DFT results

InGaAlP3 in P3m1, No. 156 (+2% equibiaxial strain in (10-10)) was studied in HSE06@PBE, where its calculated smallest valence-to-conduction band gap at the same k-point equals 1.783 eV.
Within r2SCAN+rVV10, Sn4C3Ge in P3m1 (+1.5% uniaxial strain along [0001]) is found to have an average DOS within approximately ±0.2 eV of the Fermi level of 0.259 states/eV per atom.
Within DFT-PBEsol, Cs2YAsSe in P-6m2, No. 187 (under uniaxial strain of +2.4% in the [11-20] direction, other dimensions fixed) is found to have an E(ε) − E(0) of 2.832 meV/atom and a tension-positive uniaxial stress of 0.911 GPa.
Within DFT-PBE, CdZn3S3Se in Cm (-0.8% biaxial strain in the (001) plane) (remark: without LO-TO splitting) is found to have a highest optical phonon frequency at Γ of 309 1/cm.
TiTaNbN3 in C2 was studied in rSCAN, where its average DOS within approximately ±0.4 eV of the Fermi level equals 0.400 states/eV per atom.
TaWS4 in P-6m2, No. 187 was studied in LAK (remark: doubtful: it includes the strain energy of another functional's geometry), where its E_form equals -1.0 eV per atom.
Within DFT (LDA), a freestanding sheet of MnPTe3 (+3% in-plane biaxial strain) is found to have a WF of 4.7 eV.
ordered SrBr1.5I0.5 in P-6m2, No. 187 (+1.5% equibiaxial strain in (10-10)) was studied in GLLB-SC, where its harmonic average of the effective mass of holes over crystal directions equals 3.024 m0.
Ga2Ge2O7 in Fd-3m, No. 227 was studied in DFT-PBE (remark: doubtful), where its average ε_∞ equals 5.178 and its static refractive index n(0) averaged over directions equals 2.276.
β-quartz SiO2 (+1.6% equibiaxial strain in (0001)) was studied in non-SCC DFTB (tight binding) (remark: without LO-TO splitting), where its highest optical phonon frequency at Γ equals 1196 1/cm. As measured, unstrained SiO2 (P42/mnm) has a highest zone-centre phonon of 966.2 cm⁻¹ (Raman).
Within rev-vdW-DF2, PbSnSbF in Amm2, No. 38 is found to have an E_form of -0.6 eV per atom.
CdSnSbBi in R3m, No. 160 (+1.5% equibiaxial strain in (0001)) was studied in DFT-PBEsol, where its average DOS within approximately ±0.2 eV of the Fermi level equals 0.181 states/eV per atom, its E(ε) − E(0) equals 3.884 meV/atom and its direction-averaged in-plane stress σ_ip (positive for tension) equals 1.208 GPa.
ordered Sn0.5Ge0.25Si0.25O2 in C2, No. 5 was studied in mBJ, where its calculated smallest valence-to-conduction band gap at the same k-point equals 4.809 eV.
ordered Hf0.5Zr0.5NF in P-4m2, No. 115 was studied in GLLB-SC, where its conduction-band effective mass equals 2.10 m0.
A freestanding sheet of ordered W0.5Mo0.5S2 was studied in DFT-HSE06 (remark: doubtful: the k-points may have missed a band edge, or a crossing of bands), where its electron affinity χ equals 5.8 eV.
Pb3Ge3STe5 in Pmmm was studied in DFT-PBE, where its volume equals 31 Å³ per atom.
Within MEAM (force field), MnCo2Ni in Pmma, No. 51 is found to have a volume of 11 Å³ per atom.
Within PBE+D3(BJ), Bi2S3 in R-3m, No. 166 (with the lattice vectors of Bi2Se3) is found to have a bulk modulus B_0 of 13 GPa. Measurements on Bi2S3 (Pnma) find a bulk modulus of 38.9 GPa (powder, pressure-volume equation of state).
ordered Co2Ge0.5Si0.5 in P-6m2, No. 187 was studied in DFT-PBE, where its volume equals 11 Å³ per atom.
Y2Zr2O7 pyrochlore (-2.4% equibiaxial strain in (001)) was studied in PET-OMat-S+D3(BJ) (machine-learned potential), where its E(ε) − E(0) equals 16.50 meV/atom and its direction-averaged in-plane stress σ_ip (positive for tension) equals -8.701 GPa.
Within DFT-r2SCAN, Ag2CoMnF7 in Imma, No. 74 is found to have a largest local magnetic moment (spin contribution) of 3.830 Bohr magnetons.
CdPbSeTe in P3m1, No. 156 was studied in RPBE, where its lowest Γ-point phonon frequency excluding acoustic modes (imaginary reported as negative) equals 22.03 1/cm.
rocksalt LaO in Fm-3m, No. 225 was studied in DFT-PBE, where its average DOS within approximately ±0.2 eV of the Fermi level equals 0.520 states/eV per atom and its Fermi-surface average of v_F equals 6.806 10⁵ m/s.
Within MACE-MPA-0 (machine-learned potential), NdLa in R-3m, No. 166 (+1.5% biaxial strain in (0001), no Poisson relaxation) is found to have an E(ε) − E(0) of 3.537 meV/atom and a direction-averaged in-plane stress σ_ip (positive for tension) of 1.014 GPa.
Within PET-OMat-S (machine-learned potential), MnFeNi2 in Pmmm, No. 47 (remark: without LO-TO splitting) is found to have a highest optical phonon frequency at Γ of 275 1/cm.
Within DFT (LDA), SnWO5 in I4mm (remark: doubtful: it includes the strain energy of another functional's geometry) is found to have an E_form of -2.0 eV per atom.
Within DFT-PBEsol, CoNb3S6 in P6322, No. 182 (+3% equibiaxial strain in (0001)) is found to have an out-of-plane strain normal to (0001) of -1.611 %.
Sn3SSeTe in P3m1, No. 156 was studied in DFT-r2SCAN, where its E_form equals -0.3 eV per atom.
Within HSE06@PBE, AlBN2 in Pmm2 is found to have a calculated smallest valence-to-conduction band gap at the same k-point of 4.178 eV.
Within DFT-PBEsol, Zr2Y in R-3m, No. 166 is found to have a calculated density of 6.071 g/cm3, a mean NN distance of 3.151 Å, a cell parameter a of 3.285 Å, a lattice constant c of 23.83 Å and a mean bond length between the Zr site and its 12 nearest neighbours of 3.250 Å.
Cr3Pb in Pm-3n was studied in DFT-r2SCAN (remark: doubtful), where its E_form equals 0.9 eV per atom.
VCo2NiSi2 in Pmc21, No. 26 (+1.6% equibiaxial strain in (001)) was studied in DFT-PBE, where its net magnetic moment μ equals 0.3 μB per atom.